Calculated properties

PBE run on W2SiC (P4/mmm), constrained to the Ta2SiC lattice finished: bulk modulus = 180 GPa
MACE-MPA-0 (machine-learned potential) run on Mn2Al2PbSn (P4mm) finished: bulk modulus = 66 GPa
PBE run on Ni finished: bulk modulus = 199 GPa; vs experiment: bulk modulus 190 GPa (polycrystal, 300 K)
SevenNet-0 (machine-learned potential) run on NbTiSiGe (Pm) finished: bulk modulus = 141 GPa
SevenNet-l3i5 (machine-learned potential) run on Ga3AlPSb3 (P3m1) finished: bulk modulus = 44 GPa
LDA run on antifluorite Mg2Ge (Fm-3m) finished: bulk modulus = 56 GPa; vs experiment: bulk modulus 54.6 GPa (Voigt average from measured stiffnesses)
PET-MAD-S 1.6 (machine-learned potential) run on Ca3Hf3Ge2C2 (P-4m2) finished: bulk modulus = 94 GPa
PET-OMAD-S (machine-learned potential) run on Ti2Nb2CN3 (Pmmm) finished: bulk modulus = 277 GPa
GFN1-xTB (tight binding) run on Sn2PbSi5 (Cmm2) finished: bulk modulus = 69 GPa
PBE run on CsCl-type HfOs finished: bulk modulus = 228 GPa
PET-OMAD-S (machine-learned potential) run on Be2Zn2STe3 (Cm) finished: bulk modulus = 59 GPa
PET-OMAD-S (machine-learned potential) run on Hf2Nb5N7 (C2/m) finished: bulk modulus = 269 GPa
SevenNet-l3i5 (machine-learned potential) run on CrAuO2 (R-3m), at 10 GPa finished: bulk modulus = 184 GPa
PBE+D3(BJ) run on CuBiO2 (P4mm) finished: bulk modulus = 69 GPa
CHGNet 0.3.0 (machine-learned potential) run on GaAlP2 (P-4m2) finished: bulk modulus = 74 GPa
PBEsol run on NbP (P6_3/mmc) finished: bulk modulus = 199 GPa; vs experiment: NbP (I41md): bulk modulus 207 GPa (synchrotron XRD in a diamond anvil cell)
PET-OMat-S (machine-learned potential) run on AlBNP (P3m1) finished: bulk modulus = 155 GPa
PBE run on In2GaAs2Sb (P-3m1) finished: bulk modulus = 57 GPa
PET-MAD-S 1.6 (machine-learned potential) run on antifluorite Mg2C finished: bulk modulus = 91 GPa; vs experiment: bulk modulus 87 GPa (cubic)
PET-MAD-S 1.6 (machine-learned potential) run on V2H (C222) finished: bulk modulus = 171 GPa; vs experiment: VH0.5 (alloy): bulk modulus 193.5 GPa (298 K, DAC XRD compression)
PET-MAD-S 1.6 (machine-learned potential) run on In3AlSb3As (R3m) finished: bulk modulus = 48 GPa
PET-OMat-S (machine-learned potential) run on RuNbO4 (Cmmm) finished: bulk modulus = 215 GPa
SevenNet-0+D3(BJ) (machine-learned potential) run on InCu7O4 (P2/m) (remark: doubtful: it relaxed to a cell whose proportions differ from the given one's by over 8%) finished: bulk modulus = 123 GPa
PBEsol run on InGaSb2 (P3m1) finished: bulk modulus = 46 GPa
PET-OMat-S (machine-learned potential) run on Pb2SeTe (R-3m) finished: bulk modulus = 45 GPa
MACE-MPA-0 (machine-learned potential) run on ScAu2NiO4 (P-3m1) (remark: not the ground state) finished: bulk modulus = 115 GPa
MACE-MPA-0 (machine-learned potential) run on HfSn2GeO8 (Pmmm) finished: bulk modulus = 187 GPa
AM05 run on Ta3NbC4 (Pm-3m) finished: bulk modulus = 345 GPa
PET-MAD-S 1.6 (machine-learned potential) run on ReMoO6 (P4mm) finished: bulk modulus = 165 GPa
MACE-MPA-0 (machine-learned potential) run on Co (Fm-3m) finished: bulk modulus = 206 GPa; vs experiment: bulk modulus 182 GPa (300 K)
r2SCAN run on Li2In (Cmcm) finished: bulk modulus = 30 GPa
WC run on BaCu2Se2 (I4/mmm) finished: bulk modulus = 64 GPa